Computed values

hcp Sc (P63/mmc)
functional: PET-OMat-S (machine-learned potential)
mean atomic volume: 24.7 A^3/atom
observed: volume = 25.00 Å³/atom (diffraction)

Ni1 Si1 (Pmmn)
functional: DFT (PBEsol)
mean atomic volume: 11.3 A^3/atom
observed: Ni1 Si1 (Pnma): volume = 12.15 Å³/atom (diffraction)

Al1 F14 Ga1 Na4 Ni2 (C2/m)
functional: DFT (r2SCAN)
remark: not the ground state
mean atomic volume: 11.9 A^3/atom

O6 Sn1 Sr2 Ti1 (I4/m)
functional: DFT (PBE)
mean atomic volume: 12.9 A^3/atom

C1 Si7 (P-43m)
functional: GFN1-xTB (tight binding)
mean atomic volume: 18.9 A^3/atom

YBi2O4Br (P4/mmm)
functional: DFT (PBEsol)
mean atomic volume: 17.0 A^3/atom
observed: volume = 17.10 Å³/atom (diffraction)

P1 Sb1 Sn1 Zn1 (Cc)
functional: MACE-MPA-0+D3(BJ) (machine-learned potential)
mean atomic volume: 26.2 A^3/atom

zinc blende CuCl
functional: DFT (PBE)
mean atomic volume: 20.1 A^3/atom
observed: volume = 19.90 Å³/atom (diffraction)

tetragonal AgInSe2
functional: PET-MAD-S 1.6+D3(BJ) (machine-learned potential)
mean atomic volume: 27.5 A^3/atom
observed: volume = 27.00 Å³/atom (diffraction)

Cl9 Cs3 P2 (P-3m1)
functional: SevenNet-0 (machine-learned potential)
mean atomic volume: 36.1 A^3/atom

Cd1 Pb1 Te2 (R-3m)
functional: DFT (PBEsol)
mean atomic volume: 30.1 A^3/atom

Cd1 Mg8 O10 Zn1 (C2/m)
functional: SevenNet-0+D3(BJ) (machine-learned potential)
mean atomic volume: 9.8 A^3/atom

Ba1 Ca1 O6 Ti2 (P4/mmm)
functional: DFT (r2SCAN)
mean atomic volume: 12.1 A^3/atom

PdTiMoS6 (Cm)
functional: r²SCAN+rVV10
mean atomic volume: 18.4 A^3/atom

Nb1 W4 (I4/mmm)
functional: DFT (r2SCAN)
mean atomic volume: 16.3 A^3/atom

defect pyrochlore CsW2O6
functional: PET-OMAD-S (machine-learned potential)
mean atomic volume: 15.4 A^3/atom

Al2 Ga1 In1 Sb4 (I-42m)
functional: SevenNet-0 (machine-learned potential)
mean atomic volume: 31.7 A^3/atom

Bi2 O2 S1 (I4/mmm)
functional: MACE-MPA-0 (machine-learned potential)
mean atomic volume: 17.9 A^3/atom

K3 P1 (P63/mmc)
functional: DFT (PBE)
mean atomic volume: 36.2 A^3/atom

C2 Ge2 Si3 Ta1 (P3m1)
functional: MACE-MPA-0 (machine-learned potential)
mean atomic volume: 16.0 A^3/atom

F4 Fe1 Ni1 (Cmmm)
functional: DFT (PBEsol)
mean atomic volume: 11.5 A^3/atom

Mg1 Nb2 O9 Pb3 (P-3m1)
functional: MACE-MPA-0 (machine-learned potential)
mean atomic volume: 13.7 A^3/atom

SnZnSi2O6 (C2/c)
functional: DFT (r2SCAN)
mean atomic volume: 13.3 A^3/atom

Ag2 Br3 Li1 (Cmmm)
functional: PET-OMat-S (machine-learned potential)
mean atomic volume: 24.1 A^3/atom

Cd1 S2 Se2 Te4 Zn7 (Pm)
functional: DFT (PBEsol)
mean atomic volume: 25.0 A^3/atom

Co1 Pd1 (Fd-3m)
functional: MEAM (force field)
mean atomic volume: 13.1 A^3/atom

Cs3KBr4 (Im-3m)
functional: SevenNet-l3i5 (machine-learned potential)
mean atomic volume: 40.5 A^3/atom

BSb (F-43m)
functional: PET-MAD-S 1.6+D3(BJ) (machine-learned potential)
mean atomic volume: 17.8 A^3/atom

Bi1 In1 (P4/nmm)
functional: DFT (PBE)
mean atomic volume: 31.3 A^3/atom
observed: volume = 29.88 Å³/atom (diffraction)

Hf1 S8 Sn2 Zr1 (Pm)
functional: SevenNet-0+D3(BJ) (machine-learned potential)
mean atomic volume: 21.8 A^3/atom

Al3 As4 Ga1 In2 Sb2 (Cm)
functional: DFT (PBEsol)
mean atomic volume: 26.5 A^3/atom

Pb4 S5 Sn1 (R-3m)
functional: PET-OMat-S (machine-learned potential)
mean atomic volume: 26.6 A^3/atom